Computed values

Compound	Symmetry	Case	Functional	Mean atomic volume [A^3/atom]	lab value
C5H3ClN2O2	P1	at 4 GPa	DFT (LDA)	9.0	C5H3ClN2O2 (P1) at ambient pressure: volume 11.50 Å³/atom (100 K, diffraction)
Ti2SiCrC4	P3m1	-	DFT-PBEsol	11.7	-
YAl5B2N8	P3m1	-	DFT-HSE06	10.1	-
Mn3Fe2Co2	Fmmm	+2.4% uniaxial strain along [001]	PET-OMat-S (machine-learned potential)	11.4	-
HfV8Mo2W	P3m1	-	MACE-MPA-0 (machine-learned potential)	14.7	-
Pb2SnTi3O9	P4/mmm	-	DFT-r2SCAN	12.2	-
CsHgAlCl6	P312	-	DFT-PBEsol	31.4	-
Rb2PbS2	Ibam	-	DFT-r2SCAN	36.4	-
CaTiPb2O6	F-43m	-	DFT-r2SCAN	13.3	-
Kr	Im-3m	-	rVV10	42.8	-
Cd2SnPbP3As	P1	-	MACE-MPA-0 (machine-learned potential)	28.0	-
HgP2	P63/mmc	+1% biaxial strain in the (0001) plane	r2SCAN+D3(BJ)	22.8	-